Computed values

Calculations on ordered Mg$_{0.25}$Hg$_{0.5}$Zn$_{0.25}$S (I$\bar{4}$2m, #121) with WC (remark: doubtful: it includes the strain energy of another functional's geometry) yield a ΔH$_f$ of -0.66 eV per atom.
Calculations on YRuAl (P-6m2) with DFT-PBEsol yield a V/N of 19.1 Å3/atom.
With DFT-PBEsol, we obtain for AlPtZr (P6$_3$/mmc, #194) an electronic density of states near the Fermi level (within about 0.2 eV) of 0.552 states/eV per atom, a G$_H$ of 55.06 GPa, a Young's modulus (Voigt–Reuss–Hill average) of 148.0 GPa, an elastic stiffness coefficient c$_{11}$ of 294.5 GPa, an elastic stiffness coefficient c$_{12}$ of 130.1 GPa and an elastic stiffness coefficient c$_{13}$ of 115.1 GPa.
With evGW@r2SCAN, we obtain for MgGaAlO4 (R3m) (on the lattice of MgInAlO4) a calculated E$_g$ of 4.98 eV.
Calculations on Ba$_2$SeH$_2$ (P$\bar{3}$m1, #164) (at a pressure of 2 GPa) with r2SCAN+D4 yield a V/N of 25.7 Å3/atom.
Calculations on TlPF6 (R-3) with MS-B86bl yield a m$_e$* of 0.84 mₑ.
With DFT (LDA), we obtain for AlCuNiTi (F$\bar{4}$3m, #216) (at a pressure of 12 GPa) a lowest zone-center optical phonon frequency (negative if imaginary) of 159.8 1/cm.
Calculations on TaCuAl (Imma) with DFT-PBEsol yield an electronic density of states near the Fermi level (within about 0.2 eV) of 0.517 states/eV per atom, a G$_H$ of 115.2 GPa, a Young's modulus (Voigt–Reuss–Hill average) of 286.0 GPa, an unscreened plasma energy averaged over polarisation directions of 3.591 eV, a direction-averaged ρλ of 15.69 10⁻¹⁶ Ω m² and an isotropic Poisson ratio (VRH) of 0.241.
Calculations on CrVNb$_4$C$_2$N$_4$ (Cm, #8) (ε$_{biax}$ = +3% in the (100) plane) with DFT (r2SCAN) yield a V/N of 10.7 Å3/atom.
Calculations on CdSe (R3m, #160) ([1$\bar{1}$00] axis strained by -3%, remaining dimensions unchanged) with PET-MAD-S 1.6 (machine-learned potential) (remark: without LO-TO splitting) yield a highest-frequency Γ mode without LO–TO splitting of 206 1/cm.
With WC, we obtain for Mg2PtPd (I4/mmm) a ΔH$_f$ of -0.78 eV per atom.
Calculations on Al4CO4 (Cmc21) (-1% uniaxial strain along [010]) with DD-RSH-CAM yield a calculated E$_g$ of 6.67 eV.
With DFT (r2SCAN), we obtain for Mo4Si2CN (P-3m1) an electronic density of states near the Fermi level (within about 0.2 eV) of 0.796 states/eV per atom.
With DFT-PBEsol, we obtain for Au$_2$CaP$_4$ (I4/mmm, #139) a V/N of 20.5 Å3/atom.
Calculations on ZrCu2Zn (Fm-3m) with HSE12 yield a V/N of 14.9 Å3/atom. When it is measured, the volume is 14.75 Å³/atom (diffraction).
Calculations on In$_2$GeO (I$\bar{4}$2d, #122) with DFT (r2SCAN) yield a crystal density of 6.085 g/cm^3, a mean nearest-neighbour distance of 2.344 Å, a lattice parameter along the a axis of 5.485 Å, a lattice parameter c of 11.55 Å and an average of the 4 shortest interatomic distances from the Ge site of 2.604 Å.